According to r2SCAN, ScMgHf14C8N8 (Pm) has a volume per atom of 12.0 Å^3/atom.
According to r2SCAN, As2 Hf5 N4 (R$\bar{3}$m, rhombohedral) has a volume per atom of 15.0 Å^3/atom.
According to r2SCAN, NbMo2Ga2B4 (Immm) has a volume per atom of 10.8 Å^3/atom.
At the r²SCAN+rVV10 level, Ba5 Ca8 Si8 Sr3 (Pm, monoclinic) shows a volume per atom of 31.7 Å^3/atom.
At the r²SCAN+rVV10 level, Sn(BF4)F (P21) shows a volume per atom of 13.0 Å^3/atom.
Experimentally, Er2RhSi3 (P63/mmc) has a volume of 18.42 Å³/atom (diffraction). At the r2SCAN level, Er2RhSi3 (P63/mmc) shows a volume per atom of 18.5 Å^3/atom.
According to r2SCAN, Ca1 Co1 Ru1 Si2 (Cmme, orthorhombic) has a volume per atom of 15.9 Å^3/atom.
According to r2SCAN, SnSi9 (Imm2) has a volume per atom of 21.4 Å^3/atom.
At the HSE06 level, K6 Li4 O5 (P222$_{1}$, orthorhombic) shows a volume per atom of 16.6 Å^3/atom.
According to r²SCAN+rVV10, Sb1 Se3 Ta5 (Cm, monoclinic) has a volume per atom of 18.9 Å^3/atom.
According to r2SCAN, C8 Sc3 V6 (R$\bar{3}$, rhombohedral) has a volume per atom of 10.7 Å^3/atom.
According to r²SCANh, Ag16 Al7 B8 Se32 Tl1 (P$\bar{4}$, tetragonal) has a volume per atom of 22.0 Å^3/atom.
Measurements on PbAl2O4 (Ama2) find a volume of 14.14 Å³/atom (diffraction). At the r2SCAN level, PbAl2O4 (Ama2) shows a volume per atom of 14.2 Å^3/atom.
According to r2SCAN, Ga2 Hg1 Mg3 Pt6 (I4/mmm, tetragonal) has a volume per atom of 15.5 Å^3/atom.
At the HSEsol level, O5 Pb1 Sr4 (I4, tetragonal) shows a volume per atom of 16.8 Å^3/atom.
According to r2SCAN, cesium orthotitanate (P2$_{1}$/c, monoclinic) has a volume per atom of 24.8 Å^3/atom.